First-principles data

1. rock-salt AlN, uniaxial strain ε = +1.5% along [001]: PBEsol volume per atom 8.3 Å³ per atom; vs experiment: unstrained AlN (P63mc): volume 10.43 Å³/atom (diffraction)
2. Co4Zn [I4/m], spins parallel: PBEsol net magnetic moment μ 1.19 μ_B/atom
3. hexagonal Nb4Co3 [P6/mmm]: PET-OMat-S (machine-learned potential) Voigt–Reuss–Hill shear modulus 86.39 GPa, aggregate Young's modulus Y (VRH) 224.7 GPa, elastic tensor component C11 327.2 GPa, elastic tensor component C12 113.8 GPa, elastic tensor component C13 109.3 GPa, elastic tensor component C33 369.3 GPa
4. tetragonal ZnY2Cu2 [P4/mbm]: vdW-DF2 (remark: doubtful) electronic DOS in a window of about ±0.2 eV centered on the Fermi energy 0.834 states/eV per atom
5. monoclinic Fe3Mn2Ni [C2/m], pressure: 9 GPa: vdW-DF-C09 electronic DOS in a window of about ±0.2 eV centered on the Fermi energy 1.054 states/eV per atom, spin polarization P close to the Fermi level 2.94 %, maximum atom-resolved spin moment 0.681 μB
6. tetragonal Co4AgPd [P4/mmm]: LDA net magnetic moment μ 1.15 μ_B/atom
7. tetragonal CFN [I4mm]: LDA E_form -0.10 eV per atom
8. monoclinic La2ZnIrO6 [P21/c]: optB88-vdW calculated E_gap 0.00 eV
9. tetragonal NbMnPd6 [P4/mmm], pressure: 10 GPa: PBEsol+SOC electronic DOS in a window of about ±0.2 eV centered on the Fermi energy 0.333 states/eV per atom, maximum atom-resolved spin moment 3.881 μB, largest absolute orbital contribution to an atom's magnetic moment 0.013 μB
10. C4H6I2N2Zn [Cmcm], at 4 GPa: HSE06+D3(BJ) lowest Γ-point phonon frequency excluding acoustic modes (imaginary reported as negative) -279.1 cm-1
11. monoclinic HfZr2S3Te3 [Cm], pressure: 3 GPa: r2SCAN+D3(BJ) volume per atom 24.8 Å³ per atom
12. rhombohedral ZnP2 [R3m], (11-20) in-plane biaxial strain of +1%: BEEF-vdW electronic DOS in a window of about ±0.2 eV centered on the Fermi energy 0.359 states/eV per atom, average v_F 8.609 10⁵ m/s
13. trigonal SrMg2Te3 [P-3m1]: PET-OMat-S (machine-learned potential) elastic tensor component C44 26.76 GPa, Poisson's ratio (Hill) 0.253, aggregate compressional wave velocity V_P 3.920 km s⁻¹, polycrystalline transverse sound velocity 2.252 km s⁻¹, Debye temperature from elastic constants 239.2 K
14. Sc3InO [Pm-3m]: SevenNet-0 (machine-learned potential) aggregate compressional wave velocity V_P 5.468 km s⁻¹, polycrystalline transverse sound velocity 2.842 km s⁻¹, Debye temperature from elastic constants 364.2 K
15. tetragonal Cs2PbF2Br4 [I4/mmm]: HSE06 E_form -1.65 eV per atom
16. Pb2Pd3O5 [Cmmm], at 15 GPa: HSE06 (remark: doubtful) electronic DOS in a window of about ±0.2 eV centered on the Fermi energy 0.077 states/eV per atom